Computed values

compound & space group & system & theory & V/N [Å³/atom] & experiment \\
\hline
ZrO$_2$ & P4$_2$/nmc, no. 137 & at a pressure of 4 GPa & PBE & 11.3 & ZrO2 (P42/nmc) at ambient pressure: volume 11.16 Å³/atom (diffraction) \\